Calculated properties

When Ba4PbO5 in I4 is calculated with r2SCAN, the lattice constant a is 8.592 Å, the lattice constant c is 5.590 Å, the density is 6.732 g/cm³, the mean distance to the nearest neighbour is 2.587 Å, the shortest distance from Pb to its first shell of neighbours is 2.150 Å and the longest distance from Pb to its first shell of neighbours is 2.150 Å.

When NaBr (Fm-3m) is measured, a = 5.96 Å (rock-salt (B1), 298 K) and the density is 3.21 g/cm³ (NaCl type). When rock-salt NaBr in Fm-3m is calculated with r2SCAN, the lattice constant a is 5.919 Å, the density is 3.296 g/cm³, the mean distance to the nearest neighbour is 2.959 Å and the mean distance from Br to its 6 nearest neighbours is 2.959 Å.

We ran r2SCAN on Cs2PdH4 in P42/mnm and found that its lattice constant a is 6.202 Å, its lattice constant c is 8.920 Å, its density is 3.642 g/cm³, its mean distance to the nearest neighbour is 2.079 Å, its shortest distance from H to its first shell of neighbours is 1.648 Å and its longest distance from H to its first shell of neighbours is 1.649 Å.

When ordered Cd0.4Hg0.6Te in R3m is calculated with r2SCAN, the lattice constant a is 4.647 Å, the lattice constant c is 56.79 Å, the density is 6.869 g/cm³, the mean distance to the nearest neighbour is 2.842 Å, the shortest distance from Te to its first shell of neighbours is 2.839 Å and the longest distance from Te to its first shell of neighbours is 2.854 Å.

Experiment gives ZnS (4H, P63mc) at ambient pressure a = 3.82, c = 12.48 Å. Experiment gives ZnS (phase not stated) at ambient pressure a density of 4.102 g/cm³. When 4H-ZnS in P63mc (P = 5 GPa) is calculated with HSE06 (remark: doubtful: the cell may not be fully relaxed), the lattice constant a is 3.755 Å, the lattice constant c is 12.29 Å, the density is 4.311 g/cm³, the mean distance to the nearest neighbour is 2.301 Å, the shortest distance from Zn to its first shell of neighbours is 2.300 Å and the longest distance from Zn to its first shell of neighbours is 2.304 Å.

When Cs2H2FCl3 in Fmm2 (uniaxial strain ∥ [100]: +2.4%) is calculated with r2SCAN, the lattice constant a is 8.961 Å, the lattice constant b is 9.968 Å, the lattice constant c is 10.20 Å, the density is 2.868 g/cm³, the mean distance to the nearest neighbour is 1.939 Å and the shortest distance from Cs to its first shell of neighbours is 3.512 Å.

When AgAlO2 (P63/mmc) is measured, a = 2.896, c = 12.219 Å (structure determination). We ran r2SCAN on AgAlO2 in P63/mmc and found that its lattice constant a is 2.879 Å, its lattice constant c is 12.25 Å, its density is 6.298 g/cm³, its mean distance to the nearest neighbour is 1.965 Å and its mean distance from Ag to its 2 nearest neighbours is 2.110 Å.

Measurements on WSe2 (P63/mmc) find a = 3.282, c = 12.937 Å (2H) and a density of 9.2 g/cm³ (hexagonal, 298 K). We ran HSE06+D3 on 2H-WSe2 and found that its lattice constant a is 3.266 Å, its lattice constant c is 13.13 Å, its density is 9.357 g/cm³, its mean distance to the nearest neighbour is 2.514 Å, its shortest distance from Se to its first shell of neighbours is 2.514 Å and its longest distance from Se to its first shell of neighbours is 2.514 Å.

When TiNiCoAl in F-43m (P = 8 GPa) is calculated with r2SCAN, the lattice constant a is 5.738 Å, the density is 6.769 g/cm³, the mean distance to the nearest neighbour is 2.484 Å and the mean distance from the Co site to its 8 nearest neighbours is 2.484 Å.

We ran HSE06+D3 on Hf2ZrSSe5 in Cm ((001) plane strained biaxially by +2%) and found that its lattice constant a is 6.585 Å, its lattice constant b is 11.40 Å, its lattice constant c is 6.245 Å, its density is 6.199 g/cm³, its mean distance to the nearest neighbour is 2.619 Å and its shortest distance from Hf to its first shell of neighbours is 2.542 Å.

We ran r2SCAN on Ag2CaPbCl6 in R3 and found that its lattice constant a is 7.008 Å, its lattice constant c is 18.96 Å, its density is 4.174 g/cm³ and its mean distance to the nearest neighbour is 2.711 Å.

When KLaSSe in R3m is calculated with r2SCAN, the lattice constant a is 4.363 Å, the lattice constant c is 22.40 Å, the density is 3.900 g/cm³, the mean distance to the nearest neighbour is 3.044 Å and the mean distance from Se to its 6 nearest neighbours is 3.175 Å.

Experimentally, Ru2Si (Pnma) has a density of 9.749 g/cm³ (X-ray). When Ru2Si in Fm-3m is calculated with PBEsol, the lattice constant a is 5.568 Å, the density is 8.858 g/cm³, the mean distance to the nearest neighbour is 2.411 Å, the shortest distance from Si to its first shell of neighbours is 2.411 Å and the longest distance from Si to its first shell of neighbours is 2.411 Å.

When WSi3C4 in Amm2 ((001) plane strained biaxially by -3%) is calculated with r2SCAN, the lattice constant a is 2.977 Å, the lattice constant b is 6.157 Å, the lattice constant c is 9.366 Å, the density is 6.116 g/cm³, the mean distance to the nearest neighbour is 1.878 Å and the shortest distance from Si to its first shell of neighbours is 1.846 Å.

When TaNO (C2/m) is measured, a = 12.931, b = 3.874, c = 6.698 Å (powder X-ray diffraction, on the paper's own axes). When γ-TaNO (uniaxial strain ∥ [001]: -1.5%) is calculated with r2SCAN, the lattice constant a is 13.08 Å, the lattice constant b is 3.866 Å, the lattice constant c is 6.621 Å, the density is 8.734 g/cm³, the mean distance to the nearest neighbour is 1.940 Å and the shortest distance from Ta to its first shell of neighbours is 1.899 Å.

When ZrTa3B4 in Pmm2 is calculated with r2SCAN, the lattice constant a is 3.170 Å, the lattice constant b is 3.325 Å, the lattice constant c is 8.922 Å, the density is 11.96 g/cm³ and the mean distance to the nearest neighbour is 2.151 Å.

When WF5 in C2/c ((001) plane strained biaxially by +2.4%) is calculated with r²SCAN+rVV10, the lattice constant a is 9.576 Å, the lattice constant b is 5.043 Å, the lattice constant c is 7.560 Å, the density is 5.609 g/cm³, the mean distance to the nearest neighbour is 1.879 Å and the shortest distance from W to its first shell of neighbours is 1.858 Å.

We ran r2SCAN on ordered PbS0.75Se0.25 in P4/mmm and found that its lattice constant a is 4.260 Å, its lattice constant c is 12.08 Å, its density is 7.607 g/cm³ and its mean distance to the nearest neighbour is 2.987 Å.

We ran r2SCAN on TiSi3C4 in Amm2 ((001) plane strained biaxially by +1%) and found that its lattice constant a is 3.164 Å, its lattice constant b is 6.378 Å, its lattice constant c is 8.843 Å, its density is 3.353 g/cm³, its mean distance to the nearest neighbour is 1.910 Å and its shortest distance from C to its first shell of neighbours is 1.884 Å.

We ran PBEsol on InAu2AsTe4 in P1 (remark: doubtful) and found that its lattice constant a is 5.242 Å, its lattice constant b is 7.112 Å, its lattice constant c is 7.223 Å and its mean distance from the Te site to its first shell of neighbours is 2.753 Å.

We ran PBEsol on Sc2ZrN2 in R-3m and found that its lattice constant a is 3.211 Å, its lattice constant c is 23.71 Å, its density is 4.920 g/cm³ and its mean distance to the nearest neighbour is 2.202 Å.

We ran r2SCAN on Ba2TeH2 in P-3m1 (P = 8 GPa) and found that its lattice constant a is 4.380 Å, its lattice constant c is 7.510 Å, its density is 5.379 g/cm³, its mean distance to the nearest neighbour is 2.708 Å and its mean distance from the Te site to its 6 nearest neighbours is 3.287 Å.

We ran r2SCAN on Ba2Rh2Si3Ge3 in C2 (-0.75% uniaxial strain along [001]) and found that its lattice constant a is 6.265 Å, its lattice constant b is 10.40 Å, its lattice constant c is 6.218 Å, its density is 6.413 g/cm³, its mean distance to the nearest neighbour is 2.627 Å and its shortest distance from Si to its first shell of neighbours is 2.391 Å.

When YV2Ge2 in I4/mmm is calculated with r2SCAN, the lattice constant a is 3.875 Å, the lattice constant c is 11.52 Å, the density is 6.449 g/cm³ and the mean distance to the nearest neighbour is 2.620 Å.

We ran r2SCAN on AlB4N5 in R3m (-0.5% biaxial strain in the (0001) plane) and found that its lattice constant a is 2.658 Å, its lattice constant c is 32.89 Å, its density is 3.471 g/cm³, its mean distance to the nearest neighbour is 1.569 Å, its shortest distance from Al to its first shell of neighbours is 1.734 Å and its longest distance from Al to its first shell of neighbours is 1.882 Å.

When CsPS3 in Immm is calculated with HSE06, the lattice constant a is 7.337 Å, the lattice constant b is 9.367 Å, the lattice constant c is 9.683 Å, the density is 2.596 g/cm³, the mean distance to the nearest neighbour is 2.358 Å and the mean distance from S to its nearest neighbour is 2.027 Å.

We ran HSE06 on LaHS2 in P21/m and found that its lattice constant a is 5.554 Å, its lattice constant b is 4.500 Å, its lattice constant c is 7.568 Å, its density is 3.784 g/cm³, its mean distance to the nearest neighbour is 2.105 Å and its β of the conventional cell is 108.8 °.

We ran r2SCAN on BaMgAl3 in F222 and found that its lattice constant a is 6.533 Å, its lattice constant b is 6.535 Å, its lattice constant c is 11.81 Å, its density is 3.196 g/cm³, its mean distance to the nearest neighbour is 2.912 Å and its mean distance from Mg to its 4 nearest neighbours is 2.811 Å.

When SrTiF6 in R-3m ((0001) plane strained biaxially by -2.25%) is calculated with r2SCAN, the lattice constant a is 6.996 Å, the lattice constant c is 7.072 Å, the density is 4.146 g/cm³, the mean distance to the nearest neighbour is 1.950 Å, the shortest distance from Ti to its first shell of neighbours is 1.861 Å and the longest distance from Ti to its first shell of neighbours is 1.861 Å.

We ran r2SCAN on CsK3AuCl3 in Pm-3m ((111) plane strained biaxially by +3%) and found that its lattice constant a is 6.682 Å, its density is 3.090 g/cm³, its mean distance to the nearest neighbour is 3.341 Å, its shortest distance from Cl to its first shell of neighbours is 3.341 Å, its longest distance from Cl to its first shell of neighbours is 3.341 Å and its strain normal to the (111) plane is -3.717 %.

When YNbN2 in P63/mmc (+1.5% biaxial strain in the (0001) plane) is calculated with r2SCAN, the lattice constant a is 3.236 Å, the lattice constant c is 10.98 Å, the density is 6.995 g/cm³, the mean distance to the nearest neighbour is 2.298 Å, the shortest distance from Nb to its first shell of neighbours is 2.277 Å and the longest distance from Nb to its first shell of neighbours is 2.277 Å.

Experiment gives Al2O3 (C2/m) a = 11.795, b = 2.91, c = 5.621 Å (powder, diffraction structure refinement, on the paper's own axes) and a density of 3.56 g/cm³ (θ, monoclinic). When theta-Al2O3 is calculated with r2SCAN, the lattice constant a is 11.81 Å, the lattice constant b is 2.910 Å, the lattice constant c is 5.620 Å, the density is 3.616 g/cm³, the mean distance to the nearest neighbour is 1.786 Å and the β of the conventional cell is 104.1 °.